DFT results

VCoB8 (space group Fdd2) by r2SCAN → density 4.37 g/cm³, energy above competing phases 113 meV/atom, cohesive energy 6.08 eV/atom, states at Fermi level 0.13 per eV per atom
Cs2NaHoS3 (space group C2/m, no. 12) by r2SCAN (remark: 4f moments left out) → net magnetic moment 0.00 μB per atom
Li3Mn4O8 (space group P2, no. 3) by r²SCAN+U → volume 9.4 Å³ per atom
Cs2MnCrS4 (space group Imm2, no. 44) by r2SCAN → formation energy -1.21 eV per atom
CeMn3Rh3As4 (space group P-6m2, no. 187) by r2SCAN → density 8.42 g/cm³, energy above competing phases 43 meV/atom, cohesive energy 4.47 eV/atom, states at Fermi level 0.52 per eV per atom
Ba3La2Cu4O10 (space group I4mm, no. 107) by PBEsol → density 6.65 g/cm³, states at Fermi level 0.38 per eV per atom
K2NiAs2 (space group Cmcm) by PBE → net magnetic moment 0.00 μB per atom
Ba2SiTe4 (space group P21/m, no. 11) by diffusion Monte Carlo on cohesion (with LDA's fixed nodes) → cohesive energy by diffusion Monte Carlo 3.98 eV per atom
aluminium tetraoxycarbide (Al4CO4) (space group Cc, no. 9) by HSE06 → calculated band gap 4.97 eV
Cs3YF6 (space group R-3, no. 148) by r2SCAN → formation energy -3.55 eV per atom
zinc-blende cadmium(II) telluride by r²SCAN+rVV10 → bulk modulus 42 GPa [expt.: bulk modulus 42.4 GPa (zincblende)]
magnesium hexafluorogermanate (MgGeF6) (space group R-3, no. 148) by r2SCAN → volume 11.9 Å³ per atom
EuPd2Cd2 (space group I4/mmm, no. 139) by r2SCAN → bulk modulus 74 GPa
Li3V2O5 (space group P-1, no. 2) by r²SCAN+U (remark: the magnetic order is undecided) → largest atomic moment 1.44 μB, magnetisation 0.14 T, lead of parallel spins over the best other order -6 meV per magnetic atom
CaTl3 (space group Pm-3m) by r2SCAN → formation energy -0.28 eV per atom
Ba2CeLuO6 (space group Pm, no. 6) by r2SCAN → formation energy -3.21 eV per atom
LiMo2O4 (space group R3m) by r2SCAN → volume 10.6 Å³ per atom
Ca(BH4)2 (space group P-42m) by r2SCAN → calculated band gap 5.37 eV
beta-tricalcium dinitride, gap: G0W0, wavelength: 589, thickness: 500 by r²SCAN with independent particles and G0W0's gap, where absorption reaches 1 per μm (remark: by direct transitions alone, 0.10 eV above the indirect gap) → photon energy at which absorption reaches 1 per μm 1.96 eV
Ba3Fe2O6 (space group I4/mmm, no. 139) by r2SCAN → net magnetic moment 0.00 μB per atom
SbNH3Cl5 (space group P1, no. 1) by r²SCAN+D4 → volume 21.9 Å³ per atom
manganic fluoride (MnF3) (space group P312, no. 149) by r²SCAN+U → volume 14.9 Å³ per atom [expt.: MnF3 (C2/c): volume 12.55 Å³/atom (diffraction)]
MgCuGe (space group P4/nmm, no. 129) by r2SCAN → formation energy -0.19 eV per atom
LiBe4PSe3 (space group P3m1, no. 156) by r2SCAN → density 3.33 g/cm³, cohesive energy 3.77 eV/atom